Calculations on B8 MgTe (under biaxial strain of +1.5% in the (0001) plane) with TPSS yield an average volume per atom of 27.1 Å^3/atom. In experiments on unstrained MgTe (P63mc), the volume is 33.00 Å³/atom (diffraction).

With GGA-PBEsol, we obtain for Ta₄IrZn₃ (Pmmm) (lattice fixed to that of Hf₄IrZn₃) a mean NN distance of 2.809 Å and an average Ta-site bond length (first coordination sphere) of 2.977 Å.

With PBE0, we obtain for In₄Al₂NAs₅ (P3m1) (under biaxial strain of -3% in the (0001) plane, other dimensions fixed) (remark: doubtful: the run may have ended in a false, metastable or unconverged electronic or spin state) a computed smallest direct gap of 0.550 eV.

Calculations on Ti2Co4InAl (P4/mmm) with MACE-MPA-0 (machine-learned potential) yield a min. optical phonon freq. at Γ (imag. as negative) of 121.4 1/cm.

Calculations on KMoOsO₆ (P312) with PET-OMat-S (machine-learned potential) (remark: without LO-TO splitting) yield an ω_max(Γ) of 669 1/cm.

Calculations on InBi (P4/nmm) (+2% uniaxial strain along [110]) with GGA-PBEsol (remark: doubtful: the k-mesh, or the interpolation on it, may be too coarse) yield a DOS near EF (about ±0.2 eV) of 0.294 states/eV per atom and an average electron speed at the Fermi level of 6.483 10⁵ m/s.

With GGA-PBEsol, we obtain for NaBa₂O₆At (Fm-3m) a heat of formation of -1.83 eV/atom.

Calculations on Zr₅Sb₄ (P6₃/mcm) with GGA-PBEsol yield an average volume per atom of 21.6 Å^3/atom.

With MACE-MPA-0+D3(BJ) (machine-learned potential), we obtain for CaSnBi₂O₈ (Imm2) an average volume per atom of 14.1 Å^3/atom.

With r2SCAN+D3(BJ), we obtain for Zr₂SnSSe₅ (P3m1) a hole conductivity effective mass (directional harmonic mean) of 0.315 mₑ.

With HSE03, we obtain for Ni₅GaP (P4/mmm) (under biaxial strain of +1% in the (100) plane) an average volume per atom of 11.4 Å^3/atom.

With WC, we obtain for La₂ZrN₂Se₂ (I4/mmm) a computed smallest direct gap of 0.522 eV.

Calculations on In₃AlP₃As (Pm) with HSE yield a computed smallest direct gap of 1.432 eV.

With optPBE-vdW, we obtain for ordered BaZn₃.₅Cd₀.₅ (P-4m2) a DOS near EF (about ±0.2 eV) of 0.745 states/eV per atom.

With r2SCAN+rVV10, we obtain for MoH₃F₃ (R3m) (under 8 GPa) an average volume per atom of 7.7 Å^3/atom.

With DFT-LDA, we obtain for HfS₃ (P2₁/m) a hole conductivity effective mass (directional harmonic mean) of 0.652 mₑ.